DD-r2SCANH predicts that a Bi substitutional on Pb ($\mathrm{Bi_{Pb}}$) (site 1 of 2) in Pb$_{3}$O$_{4}$ (Pbam, #55) (1 in every 12 substituted) (remark: doubtful: a hybrid seldom loses a moment, so this one has probably kept a false state from its start) has a calculated maximum bandgap in the neighbourhood of the Fermi energy of 0.870 eV, a calculated HOMO-LUMO gap of 0.000 eV, a net μ$_{spin}$ per cell of 0.000 μ_B and a largest on-site spin moment of 0.000 μ_B. When undoped Pb3O4 (red lead, P42/mbc) is measured, the band gap is 2.14 eV.

HSE06 hybrid DFT predicts that a neutral vacant Al site ($\mathrm{Va_{Al}}$) (next to 4 Sb) in Al$_{3}$InP$_{2}$Sb$_{2}$ (P3m1, #156) (calculated in a cell of 32 atoms) has a calculated maximum bandgap in the neighbourhood of the Fermi energy of 0.373 eV and a calculated HOMO-LUMO gap of 0.000 eV.

r2SCAN meta-GGA gives neutral antisite Si on the Ti sublattice ($\mathrm{Si_{Ti}}$) (site 1 of 3) in Ti$_{3}$SiO$_{8}$ (Pm, #6) (calculated in a cell of 24 atoms) a calculated maximum bandgap in the neighbourhood of the Fermi energy of 3.464 eV and a calculated HOMO-LUMO gap of 3.464 eV.

HSE06 hybrid DFT predicts that a Pd substitutional on Cu ($\mathrm{Pd_{Cu}}$) in α-GaCuO$_{2}$ (7.69% Pd doping) (remark: doubtful) has a calculated maximum bandgap in the neighbourhood of the Fermi energy of 1.303 eV. Experiment gives undoped GaCuO2 (R-3m) a band gap of 2.55 eV (powder, optical absorption).

HSE06 hybrid DFT gives a P substitutional on O ($\mathrm{P_{O}}$) (site 2 of 4) in Bi$_{2}$SrO$_{4}$ (C2/m, #12) (1 in every 16 substituted) (remark: doubtful) a calculated maximum bandgap in the neighbourhood of the Fermi energy of 1.445 eV.

DFT-LDA predicts that Sr$_{2}$SiCN$_{4}$ (C2/m, #12) has a calculated maximum bandgap in the neighbourhood of the Fermi energy of 1.368 eV and a calculated HOMO-LUMO gap of 1.368 eV.

DFT-LDA gives a neutral S vacancy (site 2 of 5) in Ga8Se3S5 (P1) (32-atom cell) a calculated maximum bandgap in the neighbourhood of the Fermi energy of 0.370 eV and a calculated HOMO-LUMO gap of 0.370 eV.

HSE06 hybrid DFT predicts that Bi substituting for In in InS (Pnnm) (1 in 16) has a calculated maximum bandgap in the neighbourhood of the Fermi energy of 0.945 eV and a calculated HOMO-LUMO gap of 0.945 eV. Measurements on undoped InS (orthorhombic, Pnnm) find a band gap of 2.11 eV (single crystal, 10 K, optical absorption).

DFT (PBEsol) gives BaTaRhO6 (P312) a calculated maximum bandgap in the neighbourhood of the Fermi energy of 1.630 eV and a calculated HOMO-LUMO gap of 0.000 eV.

HSE06 hybrid DFT gives Au$_{2}$SrBa$_{4}$O$_{8}$ (I4/mmm, #139) a calculated maximum bandgap in the neighbourhood of the Fermi energy of 2.796 eV and a calculated HOMO-LUMO gap of 2.796 eV.

DFT-LDA predicts that ZnCd$_{5}$S$_{6}$ (Pm, #6) has a calculated maximum bandgap in the neighbourhood of the Fermi energy of 0.847 eV and a calculated HOMO-LUMO gap of 0.847 eV.

HSE06 hybrid DFT predicts that a neutral As self-interstitial ($\mathrm{As_{i}}$) in Ag$_{3}$AsO$_{4}$ (P$\bar{1}$, #2) (calculated in a cell of 32 atoms) (remark: doubtful: a missing or small moment may come from starting with too little spin, or none) has a calculated maximum bandgap in the neighbourhood of the Fermi energy of 0.929 eV and a calculated HOMO-LUMO gap of 0.000 eV. Experiment gives undoped Ag3AsO4 (P-43n) a band gap of 1.6 eV (powder).